Calculated properties

orthorhombic Nb8Fe in No. 69 / GFN1-xTB (tight binding) / lowest ω_opt(Γ) (< 0 if imaginary): -46.07 cm-1
trigonal PbGeSO6 in No. 149 / r²SCAN / calculated density: 6.265 g cm⁻³ / ⟨dNN⟩: 1.801 angstrom / lattice parameter a: 4.774 angstrom / c-axis lattice parameter: 5.478 angstrom / mean bond length between the S site and its 6 nearest neighbours: 1.684 angstrom
tetragonal CsGeN in No. 129 / WC / formation enthalpy: 0.14 eV per atom
orthorhombic PtPd2Al in No. 69 / optB86b-vdW / electronic density of states near the Fermi level (within about 0.4 eV): 0.588 states/eV per atom
orthorhombic TiRuSi in No. 62, uniaxially strained by +2% along [010] / r²SCAN / atomic volume: 14.5 Å3/atom [experimental value: unstrained TiRuSi (Ima2): volume = 14.16 Å³/atom (diffraction)]
Ta2O5 in Cmmm / LDA (remark: doubtful: it includes the strain energy of another functional's geometry) / formation enthalpy: -3.17 eV per atom [experimental value: Ta2O5 (phase not stated): formation enthalpy = -2060 kJ/mol]
V3WSi2C6 in P3m1, P3m1 order with 33% unlike pairs / PBEsol / lattice parameter a: 3.111 angstrom / c-axis lattice parameter: 15.99 angstrom / calculated density: 5.760 g cm⁻³ / ⟨dNN⟩: 1.914 angstrom
hexagonal KBaSb in No. 189 / r²SCAN / atomic volume: 41.0 Å3/atom
rhombohedral Cs2LuScS4 in No. 166 / SevenNet-0 (machine-learned potential) / atomic volume: 27.4 Å3/atom
LuFeC2 in P4/nmm / PBEsol / lattice parameter a: 3.402 angstrom / c-axis lattice parameter: 7.324 angstrom / calculated density: 9.986 g cm⁻³ / ⟨dNN⟩: 1.800 angstrom
TaZnAl2 in P4/mmm / optB88-vdW / calculated band gap Eg: 0.00 eV
monoclinic C7H5As in No. 7 / HSE06+D3 / calculated band gap Eg: 3.25 eV